Within DD-r2SCANH, B1 MgO is found to have a calculated Eg of 8.63 eV. When it is measured, the band gap is 8.0 eV (probably optical gap).
NaSrBi (space group P4/nmm) was studied in HSE06, where its calculated Eg equals 0.64 eV.
NiNa3H5 (space group Cmcm) was studied in r2SCAN, where its calculated Eg equals 0.58 eV.
Within r2SCAN+rVV10, MgK2Te2 (space group Ibam) is found to have a calculated Eg of 2.95 eV.
InBa2SbTe5 (space group Cmc21) was studied in DD-RSH-CAM with spin-orbit coupling, where its calculated Eg equals 1.21 eV.
Within r2SCAN+rVV10, BaSbF5 (space group Pbcm) is found to have a calculated Eg of 5.18 eV.
BiCl3 (space group Fddd) was studied in HSE06, where its calculated Eg equals 4.34 eV.
Within HSE06, M'-YTaO4 (space group P2/c) is found to have a calculated Eg of 5.69 eV. Measurements on it find an optical gap of 5.1 eV (at an unstated temperature, from absorption and luminescence, on a powder).
B2 IrY was studied in PBE, where its calculated Eg equals 0.00 eV.
BeSr3O3Te (space group P63/mmc) was studied in HSE06, where its calculated Eg equals 3.68 eV.
Within r2SCAN, Zn4Cu (space group P3m1) is found to have a calculated Eg of 0.00 eV.
ordered NiSb1.5P0.5 (space group Pm) was studied in r2SCAN, where its calculated Eg equals 0.00 eV.
NaMoO6P (space group Fddd) was studied in DD-r2SCANH with spin-orbit coupling, where its calculated Eg equals 6.39 eV.
Pb4Cu4La3 (space group Immm) was studied in r2SCAN, where its calculated Eg equals 0.00 eV.
Within r2SCAN+rVV10, ThTe3 (space group P21/m) is found to have a calculated Eg of 0.67 eV.
Within r2SCAN+rVV10, Tl3AsS4 (space group Pnma) is found to have a calculated Eg of 1.69 eV. Measurements on Tl3AsS4 (Pnma) find a band gap of 1.8 eV.
Within HSE06, NiTm2BaO5 (space group P4/mbm) (remark: 4f levels left out) is found to have a calculated Eg of 4.32 eV.
Within HSE06, La2GeI2 (space group P3m1) is found to have a calculated Eg of 0.82 eV.
Within r2SCAN+rVV10, CuSe2Cl (space group P21/c) is found to have a calculated Eg of 0.71 eV. In experiments on it, the optical gap is 1.6 eV (single crystal, 298 K, spectral reflectance).
Within DD-r2SCANH with spin-orbit coupling, CsLiO (space group P4/nmm) is found to have a calculated Eg of 4.99 eV.
Within r2SCAN, HfLuF7 (space group P42mc) is found to have a calculated Eg of 7.14 eV.
GaBeAsI (space group P-3m1) was studied in HSE06+D3, where its calculated Eg equals 1.20 eV.
Within HSE06, RbBe2F5 (space group P321) is found to have a calculated Eg of 9.37 eV.
KLuSnO4 (space group Pnma) was studied in HSE06, where its calculated Eg equals 3.67 eV.
TlRbO2 (space group R-3m) was studied in DD-r2SCANH with spin-orbit coupling, where its calculated Eg equals 2.69 eV.
Within DD-r2SCANH, farringtonite Mg3P2O8 is found to have a calculated Eg of 9.79 eV.
Within r2SCAN, MgAlBO4 (space group Pnma) is found to have a calculated Eg of 7.20 eV.
AuBa2O2Br (space group Immm) was studied in HSE06, where its calculated Eg equals 3.86 eV.
Within HSE06, AgLi3Te2 (space group Ibam) is found to have a calculated Eg of 2.73 eV.
Within r2SCAN, AlGa2Zr (space group I4/mmm) is found to have a calculated Eg of 0.00 eV.
2H-MoS2 was studied in r2SCAN+D4, where its calculated Eg equals 1.05 eV.
Within HSE06, Ag4BaS3 (space group R-3m) is found to have a calculated Eg of 0.74 eV.